[rSCAN] Co2O6SrZr (P4/mmm), at 12 GPa (remark: doubtful: the gap is so narrow that the bands may be crossed or inverted): calculated energy band gap = 0.11 eV
[HSE06] HfO3Zn (R32), +2.25% uniaxial strain along [0001]: calculated energy band gap = 5.21 eV
[r²SCAN] In3Li4Mn3O12 (F222): largest local spin magnetic moment μ_spin = 3.500 μB
[PBE0@PBE] ordered Bi2Te1.5Se1.5, free-standing 2D crystal: calculated energy band gap = 1.94 eV
[LDA] CrMoO6 (P42_12): volume per atom = 12.4 Å3/atom
[PET-MAD-S 1.6 (machine-learned potential)] PbSn4Te5 (I4/mmm): volume per atom = 33.1 Å3/atom
[MACE-MPA-0 (machine-learned potential)] SrSc2B2O7 (R32) (remark: without LO-TO splitting): highest-frequency Γ mode without LO–TO splitting = 1180 1/cm
[PBEsol] Ba3ZrPb2O9 (P-3m1), on the lattice of Ba3ZrSn2O9 (remark: doubtful): direction-averaged hole mass mh (harmonic mean) = 0.733 mₑ
[PBE] Ga2LaO6Y (R32), at 15 GPa: electron effective mass = 0.56 mₑ
[SevenNet-0 (machine-learned potential)] Nb2Se5 (I4/mmm), at 4 GPa: volume per atom = 37.2 Å3/atom
[PBEsol] Ag2Cu3Se4 (P-43m), +1.6% biaxial strain in the (001) plane, other dimensions held (remark: doubtful): DOS within ~0.2 eV of EF = 0.762 states/eV per atom
[PBE] GaAs (P63/mmc): DOS within ~0.2 eV of EF = 0.455 states/eV per atom, Fermi velocity averaged over the Fermi surface = 8.022 10⁵ m/s, energy relative to zinc blende = 338.1 meV atom⁻¹
[PBEsol] Mg2SiO4 (magnesium orthosilicate) (Fd-3m), +1.8% shear strain between [001] and [110]: electron effective mass = 0.38 mₑ
[PBE] NbSSe, sheet (remark: doubtful): WF = 6.00 eV
[SevenNet-0 (machine-learned potential)] Ta2O5 (tantalum pentoxide) (Pmm2) (remark: doubtful): volume per atom = 12.8 Å3/atom [experimental value: Ta2O5 (Pmmm): volume = 12.73 Å³/atom (diffraction)]
[PBEsol+D3] ordered SnS1.5Se0.5 (P3m1), -3.6% biaxial strain in the (0001) plane (remark: doubtful: the gap is so narrow that the bands may be inverted): direction-averaged hole mass mh (harmonic mean) = 0.435 mₑ
[rSCAN] cubic perovskite cesium niobate: calculated energy band gap = 1.70 eV
[PBEsol] AuLiSn2 (P-3m1): volume per atom = 22.0 Å3/atom
[SevenNet-l3i5+D3(BJ) (machine-learned potential)] Br4CuGa (C2/m) (remark: without LO-TO splitting): highest-frequency Γ mode without LO–TO splitting = 207 1/cm
[r2SCAN+rVV10] As2Te3 (arsenic telluride) (C2/m), +1.6% uniaxial strain along [100] (remark: without LO-TO splitting): highest-frequency Γ mode without LO–TO splitting = 204 1/cm [experimental value: unstrained As2Te3 (alpha, monoclinic, C2/m): highest zone-centre phonon = 200 cm⁻¹ (powder, 300 K, Raman spectroscopy)]
[PBEsol] InN3ScY (P3m1): electron effective mass = 0.46 mₑ
[PET-MAD-S 1.6 (machine-learned potential)] InSc2N3 (I4/mmm), on the lattice of YSc2N3: bulk elastic modulus = 153 GPa
[PBE] MoSe2 (molybdenum diselenide), free-standing 2D crystal, +0.5% uniaxial strain along a shortest lattice vector: calculated minimum direct energy gap = 1.420 eV
[PBEsol] CdSe2Sn (R3m): polycrystalline shear wave velocity = 1.536 km/s, elastic-constant Debye temperature TD = 168.5 K